Within GGA-PBE, an ordered Ta0.5Nb0.5N(100) slab (Imm2) (8.7-Å-thick slab) is found to have a density of states within about 0.2 eV of the Fermi level of 0.515 states/eV per atom.
Ni2MnIn (Fm-3m) was studied in RPBE, where its density of states within about 0.2 eV of the Fermi level equals 0.661 states/eV per atom, its mean Fermi velocity equals 4.672 10⁵ m/s, its spin polarisation near the Fermi level equals -35.50 % and its largest spin moment on one atom equals 3.652 μB. When it is measured, the ordered moment is 3.7 μB (for Mn, 15 K, XMCD).
a molybdenum mononitride(110) slab (I4/mmm) (6.0-Å-thick slab) was studied in DFT-LDA, where its density of states within about 0.2 eV of the Fermi level equals 0.309 states/eV per atom.
a TaTiO4(010) slab (Cmmm) (13.6-Å-thick slab) was studied in vdW-DF-C09, where its density of states within about 0.2 eV of the Fermi level equals 0.432 states/eV per atom, its spin polarisation near the Fermi level equals 63.30 % and its largest spin moment on one atom equals 0.562 μB.
A film, in (110) orientation, of Ti2HgSn (thickness ≈ 7 Å, indexed as {101} in the underlying tetragonal cell, Zn substituted for the outermost Hg) was studied in revPBE, where its density of states within about 0.2 eV of the Fermi level equals 0.855 states/eV per atom, its spin polarisation near the Fermi level equals -8.99 % and its largest spin moment on one atom equals 0.724 μB.
The (110) surface of CsCl-type SiRu (Pm-3m) (4.1 Å film) was studied in GGA-PBEsol, where its density of states within about 0.2 eV of the Fermi level equals 0.790 states/eV per atom.
Within GGA-PBEsol, a Fe5Ni2(100) slab (C2/m) (4.1-Å-thick slab) is found to have a density of states within about 0.2 eV of the Fermi level of 1.189 states/eV per atom, a spin polarisation near the Fermi level of -57.40 % and a largest spin moment on one atom of 2.709 μB.
a pyrite-type palladium diarsenide(001) slab (8.9-Å-thick slab) was studied in GGA-PBE, where its density of states within about 0.2 eV of the Fermi level equals 0.423 states/eV per atom.
an YAuSn(10-10) slab (P63mc) (16.3-Å-thick slab) was studied in r²SCAN, where its density of states within about 0.2 eV of the Fermi level equals 0.343 states/eV per atom.
Within GGA-PBE, an YTaGa6(100) slab (I4mm) (8.0-Å-thick slab) (remark: doubtful: the cells may differ in a second way, such as a distortion that only some of them made, so their differences needn't come from the stated change) is found to have a density of states within about 0.2 eV of the Fermi level of 0.428 states/eV per atom.
Within optB88-vdW, Mo (Im-3m) is found to have a density of states within about 0.2 eV of the Fermi level of 0.627 states/eV per atom and a mean Fermi velocity of 8.194 10⁵ m/s.
Within GGA-PBE, a LiIn2(0001) slab (P-3m1) (7.2-Å-thick slab) is found to have a density of states within about 0.2 eV of the Fermi level of 0.417 states/eV per atom.
LaCoSi (P4/nmm) was studied in vdW-DF-C09, where its density of states within about 0.2 eV of the Fermi level equals 0.605 states/eV per atom, its spin polarisation near the Fermi level equals 23.15 % and its largest spin moment on one atom equals 0.254 μB.
Within GGA-PBE, a NbMo(110) slab (Pm-3m) (13.7-Å-thick slab) is found to have a density of states within about 0.2 eV of the Fermi level of 0.827 states/eV per atom.
Within DFT-LDA, a film, in (101) orientation, of BaCu2As2 (roughly 8 angstroms thick, using the ordered phase's crystallographic axes, outermost arsenic atoms replaced by bismuth) is found to have a density of states within about 0.2 eV of the Fermi level of 0.520 states/eV per atom.
Within GGA-PBEsol, an AuTl2(101) slab (I4/mcm) (11.1-Å-thick slab) is found to have a density of states within about 0.2 eV of the Fermi level of 0.370 states/eV per atom.
ScNi2Si2 (I4/mmm) was studied in GGA-PBE, where its density of states within about 0.2 eV of the Fermi level equals 0.698 states/eV per atom.
A 2D sheet of HfSeTe (P3m1) (2 monolayers) was studied in GGA-PBE, where its density of states within about 0.2 eV of the Fermi level equals 0.171 states/eV per atom.
Within RPBE, a film, in (100) orientation, of TiNbO4 (thickness ≈ 10 Å, indexed as {110} in the underlying tetragonal cell, Se substituted for the outermost O) is found to have a density of states within about 0.2 eV of the Fermi level of 0.478 states/eV per atom, a spin polarisation near the Fermi level of 21.33 % and a largest spin moment on one atom of 0.517 μB.
A 2D sheet of Sc2SeTe2 (R-3m) (2 monolayers) was studied in PBE+D3(BJ), where its density of states within about 0.2 eV of the Fermi level equals 0.102 states/eV per atom.
Within GGA-PBEsol, the (100) surface of Pt4Pd (C2/m) (8.0 Å film) is found to have a density of states within about 0.2 eV of the Fermi level of 1.714 states/eV per atom.
PtAuSn2 (P-3m1) was studied in GGA-PBE, where its density of states within about 0.2 eV of the Fermi level equals 0.470 states/eV per atom and its mean Fermi velocity equals 7.280 10⁵ m/s.
A film, in (100) orientation, of AgIn (~7 Å thick, indexed on the ordered crystal's axes) was studied in r2SCAN+rVV10, where its density of states within about 0.2 eV of the Fermi level equals 0.356 states/eV per atom.
a HfZrWN3(010) slab (Imm2) (8.9-Å-thick slab) was studied in GGA-PBE, where its density of states within about 0.2 eV of the Fermi level equals 0.384 states/eV per atom.
Within DFT-LDA, a film, in (101) orientation, of titanium diantimonide (~11 Å thick, outermost Sb replaced by Pb) is found to have a density of states within about 0.2 eV of the Fermi level of 0.670 states/eV per atom.
Within r²SCAN, a 2D sheet of 2H-tantalum(IV) sulfide (2 monolayers) is found to have a density of states within about 0.2 eV of the Fermi level of 0.722 states/eV per atom.
Within GGA-PBE, a hcp rhenium(11-20) slab (P63/mmc) (9.6-Å-thick slab) is found to have a density of states within about 0.2 eV of the Fermi level of 0.744 states/eV per atom.
ordered PtGe0.5Si0.5 (Pmn21) was studied in DFT-LDA, where its density of states within about 0.2 eV of the Fermi level equals 0.250 states/eV per atom.
an ordered Si1.5Ge0.5C(100) slab (I-4m2) (4.9-Å-thick slab) was studied in GGA-PBEsol, where its density of states within about 0.2 eV of the Fermi level equals 0.292 states/eV per atom.
a PdAl2(111) slab (Fm-3m) (10.3-Å-thick slab) was studied in LDA (VWN) (remark: doubtful), where its density of states within about 0.2 eV of the Fermi level equals 0.478 states/eV per atom.
Ru5Rh2 (C2/m) was studied in GGA-PBEsol, where its density of states within about 0.2 eV of the Fermi level equals 1.038 states/eV per atom.
The (100) surface of NiPdSi2 (P21) (4.5 Å film) was studied in GGA-PBEsol, where its density of states within about 0.2 eV of the Fermi level equals 0.413 states/eV per atom.